Sc₂ZnS in Cmcm, orthorhombic was studied in DFT (r2SCAN), where its formation energy equals -1.24 eV per atom. Within r²SCAN+rVV10, ZnGe(PO₄)₂ in C2/m, monoclinic is found to have a density of 4.33 g/cm³, an energy above competing phases of 17 meV/atom and a cohesive energy of 5.14 eV/atom. YPtSb in F-43m was studied in hybrid DFT (HSE06), where its lattice thermal conductivity along a at 300 K by the Boltzmann equation in HSE06 equals 5.11 W/(m K), its lattice thermal conductivity along b at 300 K by the Boltzmann equation in HSE06 equals 5.11 W/(m K), its lattice thermal conductivity along c at 300 K by the Boltzmann equation in HSE06 equals 5.11 W/(m K), its free path beyond which half of the heat is carried at 300 K by the Boltzmann equation in HSE06 equals 37.9 nm, its mean lattice thermal conductivity with one isotope of each element at 300 K by the Boltzmann equation in HSE06 equals 5.14 W/(m K) and its share of the heat-carrying phonons' scattering that is by four-phonon collisions at 300 K by the Boltzmann equation in HSE06 equals 6.2 %. Within G₀W₀@r²SCAN, MgIr₂ in Cmcm, orthorhombic (start: r²SCAN) is found to have a lifetime of electrons at 2 eV by G0W0 of 4.3 fs, an inelastic mean free path of electrons at 2 eV by G0W0 of 2.7 nm, a lifetime of holes at 2 eV by G0W0 of 2.9 fs, an inelastic mean free path of holes at 2 eV by G0W0 of 1.0 nm and an inelastic mean free path of electrons at 5 eV by G0W0 of 1.7 nm. Y₃Si₂ in P4/mbm, tetragonal was studied in DFT (r2SCAN), where its resistivity at 300 K of a square wire 8 nm wide in r2SCAN, with any correction for spin-orbit coupling equals 110.2 μΩ cm, its Drude lifetime of the electrons at 300 K in r2SCAN, with any correction for spin-orbit coupling equals 6.9 fs, its phonon-limited resistivity at 77 K by Ziman's formula in r2SCAN, with any correction for spin-orbit coupling equals 13.73 μΩ cm, its plasma energy in r2SCAN, with any correction for spin-orbit coupling equals 2.74 eV, its rise of the phonon-limited resistivity with temperature at 300 K in r2SCAN, with any correction for spin-orbit coupling equals 0.371 % per K and its ratio of the highest to the lowest resistivity by direction equals 1.28. Ag₂MgGeS₄ in I4̄, tetragonal was studied in an optimally tuned hybrid (PBE-based), where its tuned share of exact exchange at short range equals 29.4 % and its spread of the Wannier function that it's tuned on equals 2.07 Å². Within DFT (r2SCAN), BiMg₂O₄ in Fd3̄m, cubic is found to have a formation energy of -2.13 eV per atom. Experiment gives LiAlH4 (P21/c) a volume of 11.47 Å³/atom (diffraction). Within DFT (r2SCAN), α-lithium aluminium hydride in P2₁/c, monoclinic is found to have a volume of 11.2 Å³ per atom. Within r²SCAN+rVV10, Li₂CuSb in F4̄3m, cubic is found to have a net magnetic moment of 0.00 μB per atom. Ti₆C₅ in C2/m, monoclinic was studied in DFT (r2SCAN), where its volume equals 11.1 Å³ per atom. Dy₃P₂Se in P3̄m1, trigonal was studied in anisotropic Eliashberg theory in r²SCAN, where its superconducting temperature by anisotropic Eliashberg theory in r2SCAN equals 0.0 K. Within DFT (r2SCAN), HfRhSn in P-62c is found to have a net magnetic moment of 0.00 μB per atom. Within the Boltzmann equation for a metal (on r²SCAN's electron-phonon coupling, with PBEsol's spin-orbit correction), Pd₅HgZn₂ in I4/mmm, tetragonal is found to have a mean free path of electrons at 300 K in r2SCAN, with any correction for spin-orbit coupling of 25.5 nm, a phonon-limited resistivity at 300 K in r2SCAN, with any correction for spin-orbit coupling of 8.25 μΩ cm, a resistivity at 300 K of a square wire 8 nm wide in r2SCAN, with any correction for spin-orbit coupling of 29.4 μΩ cm, a Drude lifetime of the electrons at 300 K of 32.0 fs, a ratio of the highest to the lowest resistivity by direction in r2SCAN, with any correction for spin-orbit coupling of 1.54 and a phonon-limited resistivity at 300 K along the best direction in r2SCAN, with any correction for spin-orbit coupling of 7.28 μΩ cm. Within DFT (r2SCAN), ZnSc₂Se₄ spinel is found to have a net magnetic moment of 0.00 μB per atom. Within DFT (r2SCAN), IrCu₃ in Pnma, orthorhombic is found to have a width of the hyperbolic range of photon energy of 0.00 eV, a chroma C* of 1, a lightness L* of 83, a redness a* of 0.00, a yellowness b* of -1 and a least plasma energy over polarisations of 2.78 eV. Within vdW-DF-cx, Sr₂PtGa in Amm2, orthorhombic is found to have a volume of 28.0 Å³ per atom. The (023) surface of Sc₃Se in Cmcm, orthorhombic was studied in DFT (r2SCAN), where its surface energy equals 1.13 J/m². Within DFT (r2SCAN), wurtz-stannite Cu₂CdSiSe₄ is found to have a density of 5.40 g/cm³, an energy above competing phases of -3 meV/atom and a cohesive energy of 3.43 eV/atom. As measured, GaN (P63mc) has an ionisation energy of 7.5 eV (p-type; sum of electron affinity and band gap). Within r²SCAN+rVV10, the (10-10) surface of wurtzite GaN in P63mc is found to have an ionization potential of 5.89 eV. Within r²SCAN's bands fitted to HSE06's (with spin-orbit coupling), LiGaSe2 in I-42d is found to have a band gap of the bands used, in HSE06 with spin-orbit coupling of 3.14 eV. TiCo₆Ni in Fm3̄m, cubic was studied in DFT (r2SCAN), where its formation energy equals -0.02 eV per atom. Within hybrid DFT (HSE06), Ca6ZrSe8 in Fm-3m is found to have a calculated band gap of 2.54 eV. Within r²SCAN+rVV10, YNiGe₂ in Cmcm, orthorhombic is found to have a density of 6.99 g/cm³, an energy above competing phases of -17 meV/atom, a cohesive energy of 5.11 eV/atom and a states at Fermi level of 0.39 per eV per atom. The (100) surface of HoCoSi₂ in Cmcm, orthorhombic (spin polarization neglected) was studied in DFT (r2SCAN), where its work function equals 4.21 eV. Within DFT (r2SCAN), CaPdIn4 in Cmcm is found to have a formation energy of -0.53 eV per atom. Experiment gives MgGeO3 (Pbca) an optical gap of 5.68 eV (polycrystal, 295 K, diffuse reflectance). Within hybrid DFT (HSE06), perovskite MgGeO3 in Pnma is found to have a calculated least direct gap of 4.99 eV. BaZnOS in Cmcm was studied in hybrid DFT (HSE06), where its calculated least direct gap equals 3.74 eV. La₂BiN in P4/nmm, tetragonal was studied in DFT (r2SCAN), where its formation energy equals -1.49 eV per atom. Y2Co3Ga9 in Cmcm was studied in DFT (r2SCAN), where its density equals 7.56 g/cm³, its energy above competing phases equals -5 meV/atom, its cohesive energy equals 3.88 eV/atom and its states at Fermi level equals 0.35 per eV per atom. double perovskite Sr₂GdRuO₆ was studied in DFT (r2SCAN), where its depth of absorption at 30.4 nm by TDDFT equals 15.5 nm, its depth of absorption at 58.4 nm by TDDFT equals 11.0 nm, its reflectance at 30.4 nm by TDDFT equals 2.13 % and its reflectance at 58.4 nm by TDDFT equals 4.15 %. Within r²SCAN+rVV10, Zr5InBi3 in P63/mcm is found to have a shear modulus of 59 GPa and a Young's modulus of 150 GPa. Experiment gives Ni2SiO4 (Pnma) a density of 4.917 g/cm³ (olivine, X-ray density). Within r²SCAN+U, liebenbergite (nickel orthosilicate) is found to have a density of 4.89 g/cm³ and an energy above competing phases of -8 meV/atom.